[hybrid DFT (HSE06)] triclinic CdScAlSe3Te (No. 1): calculated VBM–CBM gap = 2.42 eV
[r²SCAN+D3(BJ)] monoclinic Hf3S4Te2 (No. 12), under biaxial strain of +1% in the (100) plane: average DOS within approximately ±0.2 eV of the Fermi level = 0.081 states/eV per atom, strain energy Es = 0.922 meV atom⁻¹, half-trace of the in-plane stress tensor (compression negative) = 0.591 GPa
[HSE06+D3] MgSnO2 (I4mm), +0.5% biaxial strain in the (100) plane: calculated VBM–CBM gap = 2.95 eV
[hybrid DFT (HSE06)] orthorhombic In2Ga2P3As (No. 35): unit cell dimension a = 8.075 Å, b = 8.100 Å, unit-cell parameter c = 5.768 Å, mass density = 4.726 g/cm3, mean nearest-neighbour (NN) spacing = 2.444 Å, average distance from Ga to its 4 nearest neighbors = 2.418 Å
[DFT-PBEsol] orthorhombic Ag2ZnGeS2Se2 (No. 42): modulus of rigidity (Hill average) = 19.31 GPa, VRH Young's modulus = 52.64 GPa, Poisson's ratio νH in the Hill approximation = 0.363, longitudinal sound speed in the polycrystalline material = 4.112 km s⁻¹, polycrystalline shear wave velocity = 1.906 km s⁻¹, elastic-constant Debye temperature TD = 226.4 K
[PET-OMat-S (machine-learned potential)] Co2FeAl (P4/mmm): average volume per atom = 11.5 Å³/atom
[r²SCAN+D3(BJ)-ATM] rhombohedral strontium scandium tantalum oxide Sr2ScTaO6 (No. 148): total (electronic + ionic) dielectric constant = 38.2
[PET-OMat-S (machine-learned potential)] layered perovskite Sr2TiO4, +0.75% [001]/[110] shear strain: directionally averaged lattice thermal conductivity κL at 300 K = 4.437 W m-1 K-1, lattice contribution to the thermal conductivity normal to the c axis at 300 K = 5.120 W m-1 K-1, lattice thermal conductivity κL along c at 300 K = 3.072 W m-1 K-1, mean κ_lat of the monoisotopic crystal at T = 300 K = 4.447 W m-1 K-1 [experiment: Sr2TiO4 (I4/mmm): thermal conductivity 2.9 W/(m K) (film, 200 nm, along c, 295 K, time-domain thermoreflectance)]
[DFT (r2SCAN)] rhombohedral silver tantalum chloride AgTaCl6 (No. 148): calculated direct band gap = 2.255 eV
[DFT (r2SCAN)] monoclinic LaCN2I (No. 11): calculated VBM–CBM gap = 2.44 eV
[HSEsol] trigonal Ti4Se5Te3 (No. 156), in the unit cell of Mo4Se5Te3: calculated VBM–CBM gap = 0.00 eV
[DFT-PBEsol] cubic cesium potassium lanthanum chloride Cs2KLaCl6 (No. 225): lowest optical phonon frequency at Γ (imaginary shown as negative) = -52.50 cm⁻¹, ε∞ (isotropic average) = 2.603, mean long-wavelength refractive index = 1.613, birefringence (ne − no) = 0.000